Cd2Mg2S3Te (R3m) was studied in B3PW91, where its calculated band-gap energy equals 1.52 eV.
TaMo2S5Se (P3m1) was studied in rVV10, where its lowest q = 0 optical phonon frequency ν_opt (minus sign if imaginary) equals 21.11 cm-1.
Within AM05, Mg2CdHg4S7 (R3m) (+1.5% biaxial strain in the (0001) plane) is found to have a volume of 25.4 Å³ per atom.
Al4CN2O (I-42m) (P = 3 GPa) was studied in PBEsol, where its lowest q = 0 optical phonon frequency ν_opt (minus sign if imaginary) equals 300.3 cm-1, its lattice thermal conductivity at 300 K, averaged over x, y and z equals 101.1 W/m-K, its κph(300 K) perpendicular to the c axis equals 102.1 W/m-K, its phonon thermal conductivity along the c-axis at 300 K equals 99.14 W/m-K and its mean κ_lat of the monoisotopic crystal at T = 300 K equals 101.3 W/m-K.
kesterite copper zinc germanium sulfide (I-4) ((110) plane strained biaxially by -1.5%) was studied in MACE-MPA-0+D3(BJ) (machine-learned potential), where its volume equals 18.0 Å³ per atom.
Within r2SCAN+D3(BJ)-ATM, InTaO4 (F-43m) is found to have a static k value of 3.6.
Within PBEsol, Ca4MgSe5 (R-3m) is found to have a formation enthalpy of -1.88 eV/atom.
Within PBEsol, NaHgTe (C2/m) (remark: doubtful) is found to have a static k value of 14.7.
2H-WSe2 (P63/mmc) (+2.25% biaxial strain in the (0001) plane, other dimensions held) was studied in GFN1-xTB (tight binding) (remark: without LO-TO splitting), where its highest phonon wavenumber at q = 0 (without LO–TO splitting) equals 301 cm-1. When unstrained WSe2 (P63/mmc) is measured, the highest zone-centre phonon is 310 cm⁻¹ (resonant Raman scattering).
Within PET-MAD-S 1.6+D3(BJ) (machine-learned potential), SrThBr6 (C2/m) is found to have a lowest q = 0 optical phonon frequency ν_opt (minus sign if imaginary) of 31.08 cm-1.
LaSb2O4Br (P4/mmm) was studied in HSE06, where its volume equals 17.3 Å³ per atom.
L11 PdAg was studied in SevenNet-0 (machine-learned potential), where its volume equals 16.8 Å³ per atom.
LaIr3Ge2 (P6/mmm) was studied in optB88-vdW, where its calculated band-gap energy equals 0.00 eV.
Within MACE-MPA-0 (machine-learned potential), Rb2Li2PbO4 (C2/m) is found to have a volume of 15.2 Å³ per atom.
NaBrCl2 (P6_3/mmc) was studied in PBEsol, where its static k value equals 7.8.
Within WC, HfNbSn (Fmm2) is found to have a density of electronic states g(E) within roughly 0.4 eV on either side of the Fermi level of 0.815 states/eV per atom.